Simulation summary

compound & space group & case & experimental value & theory & result \\
\hline
GaAl2 & C2/m & - & - & SevenNet-l3i5 (machine-learned potential) & formation energy 0.02 eV/atom \\
ordered Ba0.5Ca0.5WO4 & I-4 & - & - & HSEsol & theoretical widest gap near the Fermi level 5.808 eV; theoretical gap between filled and empty levels 5.808 eV \\
LiAg2Ge & Fm-3m & (110)-oriented surface, thickness t = 4.5 Å & - & DFT-LDA & theoretical band gap 0.00 eV \\
SnSi5 & P-3m1 & - & - & DFT-LDA & density of states within about 0.4 eV of the Fermi level 0.102 states/eV per atom \\
gallium(II) sulfide & P-6m2 & - & GaS (P63/mmc): smallest direct gap 2.92 eV (modulated reflectance at room temperature) & HSE06@PBE & theoretical smallest direct gap 2.658 eV \\
Li2ZnSi3 & Cm & As substitutional on Si (next to 6 Li, 1 Si and 3 Zn), substituted fraction x = 1/12 & - & WC & density of states within about 0.4 eV of the Fermi level 0.204 states/eV per atom \\
TiMo3CN & Imm2 & - & - & MACE-MPA-0 (machine-learned potential) & bulk modulus 207 GPa \\
TiRuIrAl & Cmm2 & neutral Ir-on-Ru antisite, 32-atom supercell at +3.6% equibiaxial strain parallel to (110), pure elements as reservoirs & - & SevenNet-l3i5 (machine-learned potential) & formation energy -0.40 eV \\
Ca2TiRuO6 & P4/mmm & - & - & DFT (PBE) & formation energy -2.43 eV/atom \\
ordered Hf0.5Zr0.5O2 & Pmn2_1 & neutral Zr-site vacancy, 24-atom simulation cell & - & DFT-LDA & theoretical widest gap near the Fermi level 3.281 eV; theoretical gap between filled and empty levels 0.029 eV \\
ordered Al0.5Ga0.5Te0.5Se0.25S0.25 & P3m1 & - & - & PBE+D3(BJ) & volume 26.6 Å³/atom \\
Mg2Sn & P-62m & (10-10) surface, 19.4 Å film & - & DFT-LDA & work function 3.85 eV \\